compound & symmetry & case & functional & result & experimental value \\
\hline
ScRhPd₂H₂ & C2 & no spin & r²SCAN & V/N 11 Å³/atom & - \\
RbAuTe & Pmma & - & r2SCAN, of the electrons alone & optical refractive index 2.188 & - \\
PtRhSI₅ & P1̄ & - & HSE & computed min. direct gap 1.21 eV & - \\
CaLuPd2 & P4/mmm & - & r²SCAN & V/N 21 Å³/atom & - \\
LiCr₂SbO₆ & R3 & - & r2SCAN+U & ρ 5.31 g cm⁻³ & - \\
YbNiSb half-Heusler & - & - & r²SCAN & V/N 21 Å³/atom & volume 20.23 Å³/atom (diffraction) \\
PtSbSe & P2₁3 & - & PBEsol with the coupling to phonons & electronic specific heat coefficient γ 4.37 mJ/(mol K²) & - \\
L-antimony(III) oxyfluoride & Pnma & - & r2SCAN+rVV10 & ρ 5.38 g cm⁻³; energy relative to competing phases -9 meV atom⁻¹; cohesive energy E_c 4.12 eV per atom & - \\
LaGa4 & I4/mmm & - & r2SCAN+rVV10 & V/N 20 Å³/atom & - \\
La₂CF & Fd3̄m & - & r²SCAN & magnetic moment 0.0 μ_B/atom & - \\
scandium oxysulfide & P6₃/mmc & - & rev-vdW-DF2 & ρ 3.80 g cm⁻³; energy relative to competing phases -45 meV atom⁻¹ & - \\
KUO₂(BO₃) & P1 & no spin & r2SCAN+rVV10 & V/N 15 Å³/atom & - \\
SrZnAsF & P4/nmm & - & r2SCAN+rVV10 & enthalpy of formation -2.1 eV per atom & - \\
BaAg₂S₂ & I4₁/amd & - & an optimally tuned hybrid (PBE-based) & tuned SR EXX fraction 30.4 %; WF spread Ω for the orbital used to tune the hybrid 2.49 Å² & - \\
Ra₂NiPt & P3̄m1 & - & r²SCAN & magnetic moment 0.0 μ_B/atom & - \\
NaRh₂NbO₆ & C2/m & - & r²SCAN & ε_∞ 5.44; lowest Γ-point optical vibrational wavenumber -117 cm⁻¹; highest zone-centre phonon wavenumber with the longitudinal-optical (LO) correction 626 cm⁻¹; max. principal BEC of Nb 9.43 e; highest principal index of refraction 2.64 & - \\